Computed values

PET-MAD-S 1.6 (machine-learned potential) run on NbIrSi [Pnma, #62] finished: bulk modulus = 229 GPa
HSE06 run on YRh3B2 [P6/mmm, #191] finished: theoretical band gap = 0.0 eV
AM05 run on BaHfSb2O8 [P-3m1, #164] (remark: doubtful: it includes the strain energy of another functional's geometry) finished: formation energy = -2.0 eV/atom
rVV10 run on Sc2Te2ClBr [Cm, #8] finished: volume = 34 Å³/atom
PBEsol run on Ca8Pt [Fm-3m, #225] (remark: doubtful) finished: density of states within about 0.2 eV of the Fermi level = 0.959 states/eV per atom
r²SCAN+D3(BJ) run on C5H4N2O2 [P21/m] finished: lattice constant a = 5.934 Å, lattice constant b = 6.028 Å, lattice constant c = 7.423 Å, density = 1.667 g/cm³, mean distance to the nearest neighbour = 1.155 Å, β of the conventional cell = 111.4 ° [measured: a = 6.008, b = 6.352, c = 7.483 Å (single crystal, 293 K, single-crystal X-ray diffraction, on the paper's own axes)]
HSE06+D3 run on ZnGa2S4 [P-3m1, #164], external pressure of 2 GPa finished: electron effective mass = 0.25 m_e
MACE-MPA-0 (machine-learned potential) run on SrZn2YTe4 [P2/m, #10] finished: formation energy = -0.9 eV/atom
r²SCAN run on Au6Sn5 [C2/c, #15], under biaxial strain of +1.5% in the (001) plane, other dimensions fixed finished: density of states within about 0.4 eV of the Fermi level = 0.379 states/eV per atom, energy relative to the unstrained cell = 5.824 meV/atom, mean in-plane stress, positive in tension = 2.166 GPa
DD-r²SCANH run on C14H4S12 [P-1, #2], -3% (001) biaxial strain finished: theoretical band gap = 2.5 eV
PBEsol run on WAlO4 [C2/m, #12], +1% (100) biaxial strain finished: energy relative to the unstrained cell = 2.309 meV/atom, mean in-plane stress, positive in tension = 3.900 GPa
PBEsol run on KTlO [C2/m, #12], uniaxially strained by -3.6% along [010], zero transverse strain finished: hole mass (harmonic mean over directions) = 1.446 m_e, energy relative to the unstrained cell = 6.407 meV/atom, uniaxial stress, positive in tension = -2.349 GPa